How well do first-principles methods describe Mn3Al2Si3O12 (Ia-3d)?

Static dielectric constant
- calculated, r²SCAN+U, with HSE06's ε∞: 12.6
- experiment: 7.6 (spessartite garnet)

Poisson's ratio
- calculated, vdW-DF3-opt2: 0.283
- calculated, r²SCANh: 0.275
- calculated, r2SCAN meta-GGA: 0.276
- calculated, r²SCAN+rVV10: 0.278
- calculated, DFT (PBE): 0.283
- calculated, AM05: 0.285
- calculated, PBE0: 0.276
- calculated, rVV10: 0.284
- calculated, HSEsol: 0.279
- calculated, DFT-LDA: 0.292
- calculated, r²SCAN+U: 0.27
- calculated, optB86b-vdW: 0.284
- calculated, DFT (PBEsol): 0.288
- calculated, HSE06 hybrid DFT: 0.275
- experiment: 0.274 (garnet, 298 K, Hill average from single-crystal constants, resonance)

Longitudinal speed of sound
- calculated, r²SCAN+U: 8.54 km/s
- experiment: 8.414 km/s (garnet, 298 K, Hill average from single-crystal constants, resonance)

Transverse speed of sound
- calculated, r²SCAN+U: 4.76 km/s
- experiment: 4.723 km/s (garnet, 298 K, Hill average from single-crystal constants, resonance)

Bulk modulus
- calculated, vdW-DF-cx: 168 GPa
- calculated, r²SCAN+U, Reuss's bound at 300 K: 171 GPa
- calculated, r2SCAN meta-GGA: 179 GPa
- calculated, DFT (PBE): 157 GPa
- calculated, DFT (PBEsol): 169 GPa
- calculated, r²SCAN+rVV10: 183 GPa
- calculated, r²SCAN+D4: 182 GPa
- calculated, HSE06 hybrid DFT: 176 GPa
- calculated, PBEsol, Reuss's bound at 300 K, on the crystal relaxed again in that: 161 GPa
- calculated, BEEF-vdW: 160 GPa
- calculated, PBE0: 177 GPa
- calculated, DFT-LDA: 182 GPa
- calculated, AM05: 164 GPa
- calculated, vdW-DF2: 151 GPa
- experiment: 170 GPa (spessartine, powder, 298 K, Birch fit with B' fixed at 5, high-pressure X-ray diffraction)
- experiment: 177.6 GPa (isothermal)

Volume
- calculated, DFT (PBEsol): 9.76 Å³/atom
- calculated, PBE0: 9.79 Å³/atom
- calculated, rVV10: 10.12 Å³/atom
- calculated, r²SCAN+U: 9.81 Å³/atom
- calculated, DFT-LDA: 9.45 Å³/atom
- calculated, B3LYP: 10.01 Å³/atom
- calculated, PBE+U: 10.17 Å³/atom
- calculated, optB86b-vdW: 9.9 Å³/atom
- calculated, r²SCAN+D4: 9.71 Å³/atom
- calculated, optB88-vdW: 9.96 Å³/atom
- calculated, BEEF-vdW: 10.15 Å³/atom
- calculated, r2SCAN meta-GGA: 9.78 Å³/atom
- calculated, HSE06 hybrid DFT: 9.79 Å³/atom
- calculated, DFT (PBE): 10.08 Å³/atom
- experiment: 9.79 Å³/atom (261 K, diffraction)
- experiment: 9.81 Å³/atom (348 K, diffraction)
- experiment: 9.77 Å³/atom (103 K, diffraction)
- experiment: 9.83 Å³/atom (293 K, diffraction)